Simulation summary

r2SCAN+D3(BJ) gives a sheet of 1T-SnSe2 (space group P-3m1) (thickness of 4 layers) an EA of 5.28 eV. When SnSe2 (P-3m1) is measured, the electron affinity is 5.18 eV (n-type).

GGA-PBE predicts that silver subfluoride (Ag2F) (space group P-3m1) has a unit-cell parameter a of 3.045 Å and a c of 5.779 Å. In the lab, it shows a = 3.002, c = 5.701 Å (trigonal (C6)).

r2SCAN+D3(BJ) predicts that a sheet of trigonal GeSSe (space group P3m1) (thickness of 3 layers) has an energy of cleavage of 0.34 J/m2.

PBE+D3(BJ) gives the (010) surface of Ga2GeSiO7 (space group Cm) (4.1 Å film) an EA of 5.52 eV.

SevenNet-0 (machine-learned potential) predicts that tetragonal MoO3 (space group P4/nmm) has a volume of 14.8 Å³ per atom. Experimentally, MoO3 (Pnma) has a volume of 12.68 Å³/atom (293 K, diffraction).

DFT-LDA predicts that orthorhombic Ta3Nb3W2 (space group Pmmm) has a density of electronic states g(E) within roughly 0.4 eV on either side of the Fermi level of 1.040 states/eV per atom and a mixing energy relative to Ta3W5 and Ta3Nb5 in the Pmmm structure of 8.859 meV per atom.

HSE predicts that a sheet of W3Se4S2 has an EA of 3.58 eV.

GGA-PBE predicts that the (10-10) surface of MoN (space group P63/mmc) (12.4 Å film) has a workfunction of 4.77 eV. As measured, MoN (phase not stated) has a work function of 5.33 eV (capacitor top electrode material).